{"compound": "WO3", "space_group": "Pbcm", "method": "r²SCAN", "ΔE_hull [meV per atom]": 0.0, "cohesive energy (E_coh) [eV per atom]": 6.43, "mass density [g/cc]": 6.90, "heat of formation with spin-orbit effects included [eV per atom]": -2.294, "observed": "WO3 (P21/c): cohesive energy 2439.8 kJ/mol (standard enthalpy of atomisation at 298 K), density 7.16 g/cm³ (specific gravity), formation enthalpy -842.9 kJ/mol"}
{"compound": "SbAsO4", "space_group": "P2_1/m", "system": "p-type transport", "method": "HSE06 + SOC", "Seebeck coefficient α for a doping density of 1e+18/cm³ at room temperature [μV K⁻¹]": 630, "Seebeck coefficient α for a doping density of 1e+19/cm³ at room temperature [μV K⁻¹]": 432, "Seebeck coefficient α for a doping density of 1e+20/cm³ at room temperature [μV K⁻¹]": 244, "Seebeck coefficient α for a doping density of 1e+21/cm³ at room temperature [μV K⁻¹]": 92}